First-principles data

1. iron(II) oxide [Immm], start: HSE06: G0W0@HSE06 bandgap from single-shot GW on top of HSE06 2.07 eV, smallest same-spin direct gap from G0W0 on top of HSE06 2.63 eV, exchange splitting of the conduction band minimum from G0W0 on top of HSE06 0.00 eV, splitting between majority- and minority-spin valence band edges in HSE06-based G0W0 0.00 eV
2. AgNiF₃ [R3̄c], start: HSE06: G0W0@HSE06 bandgap from single-shot GW on top of HSE06 5.86 eV, smallest same-spin direct gap from G0W0 on top of HSE06 5.94 eV, exchange splitting of the conduction band minimum from G0W0 on top of HSE06 0.00 eV, splitting between majority- and minority-spin valence band edges in HSE06-based G0W0 0.00 eV
3. B1 manganese(II) oxide, start: HSE06: G0W0@HSE06 bandgap from single-shot GW on top of HSE06 3.64 eV, smallest same-spin direct gap from G0W0 on top of HSE06 4.22 eV, exchange splitting of the conduction band minimum from G0W0 on top of HSE06 0.00 eV, splitting between majority- and minority-spin valence band edges in HSE06-based G0W0 0.00 eV [measured: band gap = 3.6 eV]
4. NiCr₂S₄ [C2/m], start: HSE06: G0W0@HSE06 bandgap from single-shot GW on top of HSE06 1.53 eV, smallest same-spin direct gap from G0W0 on top of HSE06 1.72 eV, exchange splitting of the conduction band minimum from G0W0 on top of HSE06 0.75 eV, splitting between majority- and minority-spin valence band edges in HSE06-based G0W0 0.09 eV
5. ilmenite-type MnGeO3 [R-3], start: HSE06: G0W0@HSE06 bandgap from single-shot GW on top of HSE06 4.70 eV, smallest same-spin direct gap from G0W0 on top of HSE06 4.81 eV, exchange splitting of the conduction band minimum from G0W0 on top of HSE06 0.00 eV, splitting between majority- and minority-spin valence band edges in HSE06-based G0W0 0.00 eV
6. CdMnO₂ [P4/mmm], start: HSE06: G0W0@HSE06 bandgap from single-shot GW on top of HSE06 2.26 eV, smallest same-spin direct gap from G0W0 on top of HSE06 2.33 eV, exchange splitting of the conduction band minimum from G0W0 on top of HSE06 0.00 eV, splitting between majority- and minority-spin valence band edges in HSE06-based G0W0 0.00 eV
7. Mg₄Mn₂GeO₈ [I4/mmm], start: HSE06: G0W0@HSE06 bandgap from single-shot GW on top of HSE06 4.30 eV, smallest same-spin direct gap from G0W0 on top of HSE06 4.53 eV, exchange splitting of the conduction band minimum from G0W0 on top of HSE06 0.00 eV, splitting between majority- and minority-spin valence band edges in HSE06-based G0W0 0.00 eV
8. Cd₃Mn₂O₅ [C2/m], start: HSE06: G0W0@HSE06 bandgap from single-shot GW on top of HSE06 1.42 eV, smallest same-spin direct gap from G0W0 on top of HSE06 1.60 eV, exchange splitting of the conduction band minimum from G0W0 on top of HSE06 0.00 eV, splitting between majority- and minority-spin valence band edges in HSE06-based G0W0 0.00 eV
9. rutile MnF2 [P42/mnm], start: HSE06: G0W0@HSE06 bandgap from single-shot GW on top of HSE06 7.22 eV, smallest same-spin direct gap from G0W0 on top of HSE06 7.24 eV, exchange splitting of the conduction band minimum from G0W0 on top of HSE06 0.00 eV, splitting between majority- and minority-spin valence band edges in HSE06-based G0W0 0.00 eV [measured: band gap = 9.0 eV (rutile)]